We ran HSE06 on Al7 As2 P4 Sb1 (space group R3m) and found that its calculated minimum direct energy gap is 1.428 eV and its hole eff. mass (directional harmonic avg.) is 0.287 m_0.
When copper mercury indium telluride (CuHg₂InTe₄) (space group Cm) is calculated with HISS, the calculated minimum direct energy gap is 0.772 eV and the hole eff. mass (directional harmonic avg.) is 0.175 m_0.
When MgGa2Te4 (space group I-4) is calculated with r2SCAN, the calculated minimum direct energy gap is 2.040 eV.
We ran mBJ on lithium barium silver arsenide (LiBa₂AgAs₂) (space group P6̄m2) and found that its calculated minimum direct energy gap is 1.065 eV.
When magnesium cadmium sulfide (Mg₂Cd₃S₅) (space group R3m) (P = 2 GPa) is calculated with DD-r2SCANH, the calculated minimum direct energy gap is 3.509 eV.
When Al2SiTe (space group I-42d) (+0.75% shear strain between [001] and [100]) is calculated with PBE0, the calculated minimum direct energy gap is 2.228 eV, the ΔE vs. the undeformed cell is 0.191 meV atom⁻¹ and the stress in shear is 0.310 GPa.
We ran r2SCAN on In2AlGaTe4 (space group I-42m) (remark: doubtful: the gap is so narrow that the bands may be crossed or inverted) and found that its calculated minimum direct energy gap is 0.164 eV.
We ran HSE06 on gallium aluminum nitride (Ga₃AlN₄) (space group Cm) and found that its calculated minimum direct energy gap is 1.645 eV. Measurements on Ga3AlN4 (alloy, P63mc) find a band gap of 3.95 eV (film, 106 nm, 300 K, spectroscopic ellipsometry).
We ran PBE0 on In5P2As2Sb (space group R3m) and found that its calculated minimum direct energy gap is 0.402 eV.
We ran HSE06 on La3YIn4S12 (space group Pm) and found that its calculated minimum direct energy gap is 2.445 eV.
We ran r2SCAN+D3(BJ) on rubidium scandium chloride (RbSc₂Cl₇) (space group Cmmm) (under biaxial strain of -1.5% in the (001) plane) and found that its calculated minimum direct energy gap is 2.856 eV.
We ran r2SCAN on Ag2 In1 S1 Sc1 Se3 (space group P1) and found that its calculated minimum direct energy gap is 1.733 eV.
When mercury silver indium selenide (Hg₂AgInSe₄) (space group I4̄2m) is calculated with LAK (remark: doubtful: the gap is so narrow that the bands may be crossed or inverted), the calculated minimum direct energy gap is 0.016 eV.
When cesium cadmium tin telluride (Cs₂Cd₂SnTe₄) (space group C2/m) ([100] axis strained uniaxially by -1%) is calculated with HSE06, the calculated minimum direct energy gap is 1.921 eV.
We ran M06 on Be4 Se1 Te3 (space group P4̄m2) (P = 4 GPa) and found that its calculated minimum direct energy gap is 3.390 eV.
When Al4 Bi3 Sb1 (space group P4̄3m) is calculated with HSE12s, the calculated minimum direct energy gap is 0.810 eV, the hole eff. mass (directional harmonic avg.) is 0.094 m_0, the shear modulus (VRH average) is 29.14 GPa, the Young's modulus (Voigt–Reuss–Hill average) is 72.94 GPa, the elastic tensor component C11 is 76.13 GPa and the elastic tensor component C12 is 35.37 GPa.
When indium aluminum phosphide (InAlP₂) (space group R3m) (+3% (112̄0) biaxial strain, out-of-plane dimension fixed) is calculated with M11, the calculated minimum direct energy gap is 6.452 eV. When Al0.5In0.5P (alloy, F-43m) is measured, the smallest direct gap is 2.69 eV (film, 5 K).
When H1 In1 S1 Si2 (space group P3m1) is calculated with HSE06, the calculated minimum direct energy gap is 2.576 eV.
When silver titanium fluoride (Ag₃TiF₇) (space group Cm) is calculated with HSE06, the calculated minimum direct energy gap is 3.667 eV.
When zinc oxide (ZnO) (space group P6₃mc) is calculated with HSE06, the calculated minimum direct energy gap is 2.405 eV. Experiment gives ZnO (wurtzite, P63mc) a band gap of 3.4 eV (300 K).
We ran r2SCAN+rVV10 on Se5 Sn3 Te1 (space group R3) (under biaxial strain of +0.75% in the (0001) plane) and found that its calculated minimum direct energy gap is 0.767 eV.
When Ag2 In2 S3 Se1 (space group C2) (+1.5% (001) biaxial strain, out-of-plane dimension fixed) is calculated with evGW0@r2SCAN, the calculated minimum direct energy gap is 1.154 eV.
We ran vdW-DF3-opt1 on gold iridium sulfide (AuIrS₂) (space group R3̄m) and found that its calculated minimum direct energy gap is 1.352 eV.
We ran BEEF-vdW on potassium indium bismuth chloride (K₂InBiCl₆) (space group R3) (under +2.25% shear between [112̄0] and [0001]) and found that its calculated minimum direct energy gap is 2.890 eV.